When tetragonal BeSiSb<sub>2</sub> (space group #122) is calculated with hybrid DFT (HSE06), the calculated band gap is 0.9 eV. We ran r2SCAN+rVV10 on CsZrPS5 (space group P-1) and found that its calculated band gap is 2.1 eV. When Ca2Pt9Ga6 (space group P6/mmm) is calculated with DFT (r2SCAN), the calculated band gap is 0.0 eV. When tetragonal AgGaSiS<sub>4</sub> (space group #82) is calculated with hybrid DFT (HSE06), the calculated band gap is 3.6 eV. We ran hybrid DFT (HSE06) on AcSeS (space group P21/c) and found that its calculated band gap is 0.8 eV. We ran hybrid DFT (HSE06) on C7H8BBrO3 (space group P-1) and found that its calculated band gap is 4.2 eV. When tetragonal WIr<sub>5</sub>Ga<sub>4</sub> (space group #123) is calculated with DFT (r2SCAN), the calculated band gap is 0.0 eV. We ran hybrid DFT (HSE06) on cubic Ba<sub>2</sub>BiScO<sub>6</sub> (space group #225) and found that its calculated band gap is 3.5 eV. We ran DFT (r2SCAN) on Li2Ba3V2O7Cl4 (space group C2/m) and found that its calculated band gap is 3.5 eV. When orthorhombic ScWO<sub>4</sub> (space group #65) is calculated with GW (G0W0 from r2SCAN), the calculated band gap is 1.7 eV. When orthorhombic MnIn<sub>2</sub>TeO<sub>8</sub> (space group #65) is calculated with r2SCAN+U, the calculated band gap is 1.3 eV. When trigonal TlNb(AsO<sub>4</sub>)<sub>2</sub> (space group #164) is calculated with hybrid DFT (HSE06), the calculated band gap is 3.9 eV. We ran hybrid DFT (HSE06) on monoclinic GdSCl (space group #14) and found that its calculated band gap is 3.7 eV. When monoclinic C<sub>12</sub>H<sub>11</sub>N<sub>2</sub>O<sub>8</sub>V (space group #11) is calculated with hybrid DFT (HSE06), the calculated band gap is 3.2 eV. We ran hybrid DFT (HSE06) on MnInZrF7 (space group Cmcm) and found that its calculated band gap is 5.1 eV. When monoclinic Na<sub>2</sub>Cr<sub>2</sub>SiS<sub>6</sub> (space group #12) is calculated with hybrid DFT (HSE06), the calculated band gap is 2.8 eV. When tetragonal NaAgCu<sub>2</sub>F<sub>8</sub> (space group #82) is calculated with DFT (r2SCAN), the calculated band gap is 0.4 eV. Experimentally, CuTaO3 (R-3c) has a band gap of 2.23 eV (powder, diffuse reflectance). We ran DFT (r2SCAN) on orthorhombic CuTaO<sub>3</sub> (space group #62) and found that its calculated band gap is 1.0 eV. When RbK2BN2 (space group #139) is calculated with hybrid DFT (HSE06), the calculated band gap is 2.5 eV. We ran DFT (r2SCAN) on trigonal Sr<sub>3</sub>RhRu<sub>2</sub>O<sub>9</sub> (space group #164) and found that its calculated band gap is 0.0 eV. When Pr2Co2Al (space group Immm) is calculated with DFT (r2SCAN) (remark: 4f levels left out), the calculated band gap is 0.0 eV. When rhombohedral Li<sub>2</sub>AgScI<sub>6</sub> (space group #146) is calculated with hybrid DFT (HSE06), the calculated band gap is 3.1 eV. When rhombohedral MgV<sub>4</sub>S<sub>8</sub> (space group #166) is calculated with hybrid DFT (HSE06), the calculated band gap is 0.0 eV. We ran DFT (r2SCAN) on orthorhombic BaZn<sub>5</sub> (space group #63) and found that its calculated band gap is 0.0 eV.